Within r2SCAN, Zn₃ScN₃ [R-3m, No. 166] is found to have a mean atomic volume of 11.5 Å3/atom.
Within r2SCAN+rVV10, BiTi₂O₆ [C2/c, No. 15] is found to have a mean atomic volume of 11.7 Å3/atom.
NbSiO₄ [P1, No. 1] was studied in r2SCAN, where its mean atomic volume equals 13.7 Å3/atom.
Within r2SCAN+rVV10, CrRuTe3 [P-31c] is found to have a mean atomic volume of 23.0 Å3/atom.
CuZr₂N₃ [R-3m, No. 166] was studied in r2SCAN, where its mean atomic volume equals 13.2 Å3/atom.
Fe₂WO₆ [Cmc2₁, No. 36] was studied in r2SCAN+U, where its mean atomic volume equals 14.5 Å3/atom. Measurements on Fe2WO6 (Pbcn) find a volume of 10.59 Å³/atom (diffraction).
Within r2SCAN, BaSn₂ [P-3m1, No. 164] is found to have a mean atomic volume of 36.0 Å3/atom. When BaSn2 (P-3m1) is measured, the volume is 34.65 Å³/atom (293 K, diffraction).
Within r2SCAN+rVV10, Sc₃AsO₆ [P2₁/m, No. 11] is found to have a mean atomic volume of 13.7 Å3/atom.